Compound, Space group, System, Theory, Remark, Mean atomic volume [Å³/atom], lab value
W3TaSi8, "Pmmm, no. 47", under biaxial strain of +3% in the (001) plane, SevenNet-l3i5 (machine-learned potential), -, 14.6, -
AlSc6YN8, "C2/m, no. 12", -, PET-OMAD-S (machine-learned potential), -, 11.2, -
ordered Hf0.125Ti0.875Si, "Fmmm, no. 69", under biaxial strain of +2% in the (100) plane, r2SCAN meta-GGA, -, 15.2, -
CaCH2O3Cl, C2/m, -, GGA-PBEsol, -, 11.6, volume 11.88 Å³/atom (diffraction)
Li2P3, "C2/m, no. 12", at 3 gigapascals, PET-OMat-S+D3(BJ) (machine-learned potential), -, 16.9, -
Zn2NCl, P3m1, +1% biaxial strain in the (0001) plane, PBE+D3(BJ), -, 16.8, -
Cu4NiCo3, "C2, no. 5", under biaxial strain of +0.5% in the (100) plane, MACE-MPA-0 (machine-learned potential), -, 11.5, -
Cd2SeTe, P3m1, +1.6% biaxial strain in the (0001) plane, GGA-PBEsol, -, 31.4, -
SnAuScLi, "F-43m, no. 216", -, GGA-PBEsol, -, 18.1, -
OsMgP2, "R3m, no. 160", -, SevenNet-l3i5 (machine-learned potential), -, 20.7, -
ZrVSiGe, Pmm2, -2.4% biaxial strain in the (001) plane, vdW-DF-cx, -, 16.0, -
AgLi2Sb, "Cmcm, no. 63", -, WC, -, 20.1, AgLi2Sb (F-43m): volume 17.83 Å³/atom (diffraction)
Nb3Zr3C2N4, "P4mm, no. 99", under biaxial strain of -1.5% in the (001) plane, GGA-PBE, -, 11.4, -
WP, "Fm-3m, no. 225", -, GGA-PBE, -, 15.2, WP (Pnma): volume 14.39 Å³/atom (diffraction)
Al7Cu4Ni2Co2, "P3m1, no. 156", under biaxial strain of -3.6% in the (0001) plane, MACE-MPA-0 (machine-learned potential), -, 13.4, -
NbTiSi4, "F222, no. 22", uniaxially strained by -1.6% along [100], GGA-PBE, -, 14.3, -
SnSSe, P63mc, +1.5% biaxial strain in the (0001) plane, PET-OMat-S+D3(BJ) (machine-learned potential), -, 24.6, -
Co6Pd, C2/m, -, GGA-PBEsol, -, 11.1, -
CsCl-type RuZr, -, -, vdW-DF-cx, -, 17.0, volume 17.21 Å³/atom (diffraction)
GaSb, -, under biaxial strain of +1.5% in the (110) plane, r²SCAN+SOC, -, 29.5, -
Sn2YKO6, "Amm2, no. 38", relaxed from the Cm phase, GGA-PBEsol, -, 13.2, -
ScAlO3, R32, -, SevenNet-l3i5 (machine-learned potential), -, 10.3, "ScAlO3 (Pnma): volume 9.30 Å³/atom (293 K, diffraction)"
NbTi2YO8, "I-4, no. 82", -, MACE-MPA-0 (machine-learned potential), -, 11.4, -
Cu2WTi, "P4mm, no. 99", -, EAM (force field), doubtful: it relaxed to a cell whose proportions differ from the given one's by over 8%, 14.5, -
Co3MgO4, "Pm, no. 6", -, PET-OMat-S (machine-learned potential), -, 12.3, -
AlGa6As6Sb, "Cm, no. 8", at 4 gigapascals, DFT-LDA, -, 22.1, -
CdHgSeTe, P3m1, -, Stillinger-Weber (force field), -, 30.7, -
VAlO3, "Pm-3m, no. 221", -, vdW-DF, -, 9.8, -
eta-AuSn4, Ccce, -, GGA-PBEsol, -, 24.9, AuSn4 (Aea2): volume 24.84 Å³/atom (diffraction)
VNaS2, "C2/m, no. 12", under biaxial strain of +4.5% in the (001) plane, MACE-MPA-0 (machine-learned potential), -, 18.9, unstrained VNaS2 (R3m): volume 16.98 Å³/atom (diffraction)
TaTi2HfSi8, "Pm, no. 6", -, PET-OMAD-S (machine-learned potential), -, 14.6, -
VTaO5, "P21/m, no. 11", at 6 gigapascals, PET-OMat-S (machine-learned potential), -, 12.8, VTaO5 (Pnma) at ambient pressure: volume 16.19 Å³/atom (diffraction)